r²SCAN+rVV10 run on trigonal CsGeSbBr6 (No. 149) finished: V/N = 39.9 Å³ per atom
r²SCAN run on tetragonal La2ScAu4Al3 (No. 115) finished: V/N = 21.7 Å³ per atom
r²SCAN run on rhombohedral FePd2Ag (No. 166) finished: V/N = 14.9 Å³ per atom
r²SCAN+rVV10 run on C16H15N3O3S (P-1) finished: V/N = 9.3 Å³ per atom
r²SCAN+rVV10 run on KInCl3 (P-3) finished: V/N = 28.9 Å³ per atom
r²SCAN run on Li2GeMoN4 (I-4) finished: V/N = 11.8 Å³ per atom
r²SCAN run on TiMnRh2 (Fm-3m) finished: V/N = 14.3 Å³ per atom
r²SCAN run on Ca5Au4Zn (P4/mmm) finished: V/N = 23.6 Å³ per atom
r²SCAN run on tetragonal CaYRh4Ge4 (No. 123) finished: V/N = 17.6 Å³ per atom
r²SCAN+rVV10 run on monoclinic NpO2(SeO3) (No. 11) finished: V/N = 14.6 Å³ per atom; vs expt.: volume = 15.07 Å³/atom (296 K, diffraction)
r²SCAN run on monoclinic K3RaCu7S6 (No. 12) finished: V/N = 21.7 Å³ per atom
r²SCAN+rVV10 run on triclinic C14H13BrHgI2N4 (No. 2) finished: V/N = 12.8 Å³ per atom
r²SCAN run on tetragonal La2RhCu3Sn4 (No. 115) finished: V/N = 21.6 Å³ per atom
r²SCAN+rVV10 run on Ti2PdBi (P-3m1) finished: V/N = 20.9 Å³ per atom
r²SCAN run on orthorhombic Na2YCdF8 (No. 47) finished: V/N = 12.9 Å³ per atom
r²SCAN run on cubic CrPt7 (No. 225) finished: V/N = 15.1 Å³ per atom
r²SCAN run on monoclinic FeRh4IrPt2 (No. 10) finished: V/N = 14.1 Å³ per atom
r²SCAN+rVV10 run on tetragonal CeThSe2 (No. 141) finished: V/N = 26.3 Å³ per atom
r²SCAN+rVV10 run on KNaRhCl6 (P312) finished: V/N = 27.3 Å³ per atom
r²SCAN+rVV10 run on Mn2TaTe3 (P21/m) finished: V/N = 25.4 Å³ per atom
r²SCAN run on orthorhombic TlGaO2 (No. 46) finished: V/N = 15.7 Å³ per atom
r²SCAN run on monoclinic SrPb2PuO6 (No. 12) finished: V/N = 17.1 Å³ per atom
r²SCAN+rVV10 run on trigonal CsTlHfBr6 (No. 163) finished: V/N = 40.2 Å³ per atom
r²SCAN run on Sr2MgAu2 (C2/m) finished: V/N = 28.2 Å³ per atom